First-principles data

With PBEsol, we obtain for MoW3S4Se4 [Cm, no. 8] a calculated smallest direct gap of 1.263 eV.
With r2SCAN, we obtain for Al4N3F3 [C2, no. 5] a calculated smallest direct gap of 3.994 eV.
With PBE0, we obtain for Zr2BiLiSe6 [Pmm2, no. 25] (under 0.5 GPa pressure) a calculated smallest direct gap of 2.427 eV.
Calculations on β-Ge3N4 (+1% (0001) biaxial strain) with HSE06@PBE yield a calculated smallest direct gap of 3.005 eV.
With HSEsol, we obtain for rutile GeO2 [P4_2/mnm, no. 136] a calculated smallest direct gap of 3.041 eV. Experiment gives it a band gap of 4.68 eV (rutile, 10 K, optical absorption).
With revPBE, we obtain for ordered ZnS0.25Se0.75 [Cm, no. 8] a calculated smallest direct gap of 1.788 eV.
Calculations on AlGaBAs3 [C222_1, no. 20] with PBE yield a calculated smallest direct gap of 1.138 eV.
With PBE0, we obtain for TiZrPb2O6 [Amm2, no. 38] (+2% strain applied along the [100] axis) a calculated smallest direct gap of 3.980 eV.